With r2SCAN+SOC, we obtain for electrons as charge carriers in In2Zn2S5 (P63mc, no. 186) (remark: The undoped crystal's own electrons and holes change the coefficient by 10 μV/K or more up to 10¹⁸ per cm³ at 600 K and up to 10¹⁹ at 900 K, and the second set's often at heavier doping and lower temperature too. Those values hang on the gap, and on giving electrons and holes the same relaxation time. r2SCAN usually makes a gap too narrow. HSE06 gives these bands a gap of 0.85 eV) a Seebeck coefficient at 300 K and a carrier concentration of 1e+18 cm⁻³ of -284 μV/K, a Seebeck coefficient at 300 K and a carrier concentration of 1e+19 cm⁻³ of -121 μV/K and a Seebeck coefficient at 300 K and a carrier concentration of 1e+20 cm⁻³ of -28 μV/K. With r2SCAN+U, we obtain for monoclinic MnNiLa2O6 a one-dimensional r.m.s. amplitude of vibration of lanthanum atoms at 298 K of 0.071 Å, a one-dimensional r.m.s. amplitude of vibration of nickel atoms at 298 K of 0.060 Å, a one-dimensional r.m.s. amplitude of vibration of manganese atoms at 298 K of 0.054 Å and a one-dimensional r.m.s. amplitude of vibration of oxygen atoms at 298 K of 0.083 Å. With hybrid DFT (HSE06), we obtain for RhScLa2O6 (P21/c, no. 14) a high-frequency dielectric constant of 4.96, an optical index n of 2.23, an optical anisotropy Δn of 0.018, a reflectance in the transparent region below the gap of 0.145 and an electronic polarizability α_e of 17.4 Å³ per formula unit. Calculations on KPrO2 (R-3m) (at 300 K) with DFT (r2SCAN) yield a 3rd-order/2nd-order force ratio in percent for thermal displacements with classical statistics of 20, a 4ph percentage of the scattering rate of heat-carrying modes of 10 and a coherence contribution to lattice thermal conductivity in percent of 3. Calculations on BaLi2SiS4 (I-42m, no. 121) with DFT (r2SCAN) yield an average on-site force constant of Li of 34 N/m, an average on-site force constant of Ba of 80 N/m, an average on-site force constant of Si of 311 N/m and an average on-site force constant of S of 132 N/m. When Ga2Se3 (Cc) is measured, the volume is 24.56 Å³/atom (diffraction). With r2SCAN+rVV10, we obtain for Ga2Se3 (I41md) an atomic volume of 27.4 Å³/atom. With r2SCAN+SOC, we obtain for free holes in colquiriite-type GaCaLiF6 (remark: The holes are so heavy that they may hop rather than move in bands, which the calculation assumes) a Seebeck coefficient at 300 K and a carrier concentration of 1e+18 cm⁻³ of 886 μV/K, a Seebeck coefficient at 300 K and a carrier concentration of 1e+19 cm⁻³ of 688 μV/K, a Seebeck coefficient at 300 K and a carrier concentration of 1e+20 cm⁻³ of 490 μV/K and a Seebeck coefficient at 300 K and a carrier concentration of 1e+21 cm⁻³ of 295 μV/K. Experiment gives Mg2Sn (Fm-3m) a static permittivity of 23.75. With DFT (r2SCAN), we obtain for antifluorite Mg2Sn (Fm-3m) a total (electronic + ionic) dielectric constant of 22.1. With DFT (r2SCAN), we obtain for Bi2O6S (C2/c, no. 15) (at T = 300 K) a lattice thermal conductivity along the a axis within a single 100 nm grain of 0.88 W/mK, a κ_L along b in a single 100 nm grain of 1.2 W/mK and a lattice thermal conductivity along the c axis within a single 100 nm grain of 1.6 W/mK. Calculations on ZnCaSrSbAs (Cmc21, no. 36) with r2SCAN+rVV10 yield an rms vibrational amplitude of As in the a direction at 298 K of 0.087 Å, a √⟨u_b²⟩ of As at 298 K of 0.096 Å and a r.m.s. amplitude of thermal vibration of As along the c-axis at T = 298 K of 0.119 Å. Calculations on Ta2CuF12 (P-1, no. 2) with r2SCAN+rVV10 yield a Cu-projected mean phonon frequency of 215 cm-1, a Ta-projected mean phonon frequency of 177 cm-1 and a F-projected mean phonon frequency of 324 cm-1. With r2SCAN+rVV10 and r2SCAN, we obtain for InZnAsSe (R3m, no. 160) (remark: signs depend on the cell's orientation) a piezoelectric charge coefficient d15 of 0.1 pC/N, a piezoelectric charge coefficient d22 of 0.7 pC/N, a piezoelectric charge coefficient d31 of 0.5 pC/N and a piezoelectric charge coefficient d33 of -0.4 pC/N.